Computed values

| crystal | symmetry | case | functional | remark | formation energy [eV per atom] | experimental value |
|---|---|---|---|---|---|---|
| NaGeI3 | P21/m | sheet, 1 layer | PBE+D3(BJ) | - | -0.8 | - |
| monoclinic C5Hf2Mo2Nb2 | Cm | - | GGA-PBEsol | - | -0.6 | - |
| orthorhombic La2Na2OSb2 | Imm2 | - | MACE-MPA-0 (machine-learned potential) | - | -1.5 | - |
| trigonal CdHg5S5Se | P3m1 | - | GGA-PBEsol | doubtful | -0.2 | - |
| monoclinic AgTaW3 | Cm | - | GGA-PBE | - | 0.3 | - |
| orthorhombic HfNbO8TiZr | Pmmm | - | MACE-MPA-0 (machine-learned potential) | - | -3.2 | - |
| cubic Au3Co | Pm-3m | - | GGA-PBE | not the ground state | 0.2 | - |
| monoclinic As3Bi2I3Sc2 | C2/m | - | PBE+D3(BJ) | - | -0.8 | - |
| monoclinic Se4SnTi | P2/m | - | r²SCAN+rVV10 | doubtful: it includes the strain energy of another functional's geometry | -0.8 | - |
| monoclinic C2N2Ti2VZr | P2/m | - | MACE-MPA-0 (machine-learned potential) | - | -1.2 | - |
| monoclinic AlGa5P6 | Cm | - | PET-MAD-S 1.6+D3(BJ) (machine-learned potential) | - | -0.6 | - |
| cubic molybdenum dioxide | Fd-3m | - | r²SCAN+rVV10 | doubtful: it includes the strain energy of another functional's geometry | -1.7 | MoO2 (P21/c): formation enthalpy -587.9 kJ/mol, or -2.031 eV/atom (298 K, Kubaschewski thermochemical tables) |
| CoNi2Cu | Pmm2 | - | GGA-PBEsol | - | 0.1 | - |
| monoclinic C7Ge4Si | Cm | - | PET-MAD-S 1.6 (machine-learned potential) | - | 0.8 | - |
| monoclinic Ga2Li2SSe3 | Cm | - | GGA-PBEsol | - | -0.8 | - |
| Sc2InGaSi4O14 | C2 | - | r²SCAN | doubtful: it includes the strain energy of another functional's geometry | -3.0 | - |
| tetragonal O4TiW | P-421m | - | r²SCAN | - | -2.6 | - |
| ScIn3O6 | R3 | - | MACE-MPA-0 (machine-learned potential) | - | -2.2 | - |
| ScAuSi | P-62m | - | r²SCAN | doubtful: it includes the strain energy of another functional's geometry | -0.8 | - |
| Ta2WMo2 | Fmmm | - | GGA-PBEsol | - | -0.1 | - |
| trigonal GaInSe2 | P3m1 | 2D slab, 1 monolayer | MACE-MPA-0+D3(BJ) (machine-learned potential) | - | -0.5 | - |
| monoclinic S3SeSn2 | Cm | 2D slab, 1 monolayer | PBE+D3(BJ) | - | -0.4 | - |
| trigonal AsGaInN | P3m1 | - | GGA-PBEsol | - | -0.1 | - |
| InAl3O6 | R3 | - | LDA | doubtful: it includes the strain energy of another functional's geometry | -3.0 | - |